compound, space group, system, theory, remark, highest optical phonon frequency at Γ [cm⁻¹], lab value
Ge3Si, P-4m2, +0.75% uniaxial strain along [100], GFN1-xTB (tight binding), without LO-TO splitting, 319, -
ordered BaHf0.5Ti0.5Se3, "Pmm2, #25", -, PET-MAD-S 1.6 (machine-learned potential), without LO-TO splitting, 262, -
RuO2, P42/mnm, at 3 GPa, PBEsol, without LO-TO splitting, 732, "RuO2 (rutile, P42/mnm) at ambient pressure: highest zone-centre phonon 716 cm⁻¹ (single crystal, B2g, highest of Raman-active modes only, Raman scattering)"
cuprite-type Ag2O, Pn-3m, -, LDA, without LO-TO splitting, 599, "highest zone-centre phonon 540 cm⁻¹ (powder, 300 K, far-infrared absorption)"
SnGeO4, Cmmm, at 5 GPa, rigid-ion Morse (force field), without LO-TO splitting, 944, -
CoNiTe2, "P-3m1, #164", -, r2SCAN, without LO-TO splitting, 204, -
vacancy-ordered double perovskite rubidium hexachlorostannate, -, -3% uniaxial strain parallel to [110], PBEsol, without LO-TO splitting, 307, "Rb2SnCl6 (Fm-3m): highest zone-centre phonon 318 cm⁻¹ (at room temperature, by Raman spectroscopy, on small crystals)"
ordered Cd0.25Zn0.75O, "Amm2, #38", -, MACE-MPA-0 (machine-learned potential), without LO-TO splitting, 548, -